Experimentally, SnAuLi2 (F-43m) has a volume of 16.68 Å³/atom (diffraction). We ran PET-MAD-S 1.6 (machine-learned potential) on SnAuLi2 (F-43m) and found that its volume is 17.0 Å³ per atom.
We ran PBE on Hf5Si3 (P63/mcm) and found that its volume is 18.5 Å³ per atom.